As measured, MoN (phase not stated) has a work function of 5.33 eV (capacitor top electrode material). PBEsol gives the (10-10) surface of hexagonal MoN in P6₃/mmc (12.3 Å thick layer) a work function of 4.87 eV.
MACE-MPA-0 (machine-learned potential) predicts that a neutral As-on-Fe antisite defect (9-fold site) in tetragonal Fe₂As (supercell of 24 atoms, under arsenic-rich conditions) has a defect formation energy of 0.77 eV.
r²SCAN predicts that monoclinic Ge₃SnSi₂N₈ in C2 has a mean electron mass of 0.28 electron masses.
PBEsol gives tetragonal Rh₂CoNiAl₄ in P4/mmm a lattice constant a of 5.827 Å, a lattice constant c of 2.928 Å, a density of 7.205 g/cm³, a mean distance to the nearest neighbour of 2.520 Å and a mean distance from Al to its 8 nearest neighbours of 2.527 Å.
PBE predicts that the (101) surface of W2B in I4/mcm (9.1 Å film) has a work function of 4.35 eV.
Measurements on bulk PtPb4 (P4/nbm) find a band gap of 0 eV (a metal, no gap). PBEsol gives the (001) surface of orthorhombic PtPb₄ in Ccce (10.0 Å thick layer) a computed band gap of 0.00 eV.
PBE gives Al replacing Si in ε-CoSi (substituted fraction x = 1/16) a lattice constant a of 4.451 Å, a mean distance from the doped site to its 13 nearest neighbours of 2.575 Å and a change in volume per atom of 0.648 %.
r²SCAN predicts that the (100) surface of PdNiGeSi in Pmn21 (10.3 Å film) has a surface energy of 1.47 J/m².
WC gives the (001) surface of monoclinic TiAl₄ in C2/m (10.2 Å thick layer) a density of states within about 0.2 eV of the Fermi level of 0.647 states/eV per atom.
PBEsol gives the (001) surface of c-Na₃PS₄ (6.9 Å thick layer) an electron affinity of 3.27 eV.
PET-OMat-S (machine-learned potential) gives Ti5C2N3 in I4/mmm a bulk modulus of 250 GPa.
SevenNet-l3i5 (machine-learned potential) gives the (010) surface of monoclinic Na₂CoGaO₄ in C2/m (7.3 Å thick layer) a surface energy of 0.79 J/m².
LDA gives an ultrathin sheet of rhombohedral GeSe (thickness 1 layer) an energy of formation of -0.06 eV per atom.
LDA predicts that the (001) surface of monoclinic AuAg₃ in C2/m (14.7 Å thick layer) has a mean distance to the nearest neighbour of 2.789 Å, a distance between the film's outermost nuclei of 13.71 Å and a shortest distance between two atoms of 2.742 Å.
GFN1-xTB (tight binding) gives monoclinic Sn₂Si₃Ge₅C₁₀ in C2 a volume of 12.2 Å³ per atom.
r²SCAN gives N replacing O in rosiaite-type CaSb₂O₆ (16.7% N doping) (remark: doubtful) a largest spin moment on one atom of 0.710 μB.
PBEsol gives tetragonal CsTiICl₂ in P4/mmm a net moment of 0.40 μB per atom.
r²SCAN gives a neutral vacant N site (site 2 of 2) in orthorhombic Ti₂HfCN₂ in Imm2 (simulation box of 30 atoms) a density of states within about 0.4 eV of the Fermi level of 0.340 states/eV per atom.
PET-OMAD-S (machine-learned potential) predicts that SnSi6C7 in R3m has a bulk modulus of 198 GPa.
Experiment gives SnS2 (CdI2 type, P-3m1) a smallest direct gap of 2.88 eV (single crystal, forbidden direct transitions, optical absorption). PBE gives cubic SnS₂ in Fd-3m a computed smallest direct gap of 1.244 eV.
PET-OMat-S (machine-learned potential) gives cubic SnSi₃Ge₄ in P-43m a volume of 23.7 Å³ per atom.
MACE-MPA-0 (machine-learned potential) predicts that the (100) surface of tetragonal Li₃SbO₄ in I4/mmm (10.4 Å thick layer) has a surface energy of 0.50 J/m².
PBEsol gives the (110) surface of cubic CaSO₄ in F-43m (12.0 Å thick layer) an ionization potential of 7.31 eV.
SevenNet-l3i5 (machine-learned potential) predicts that W2MoSi6 in C222 has a bulk modulus of 209 GPa.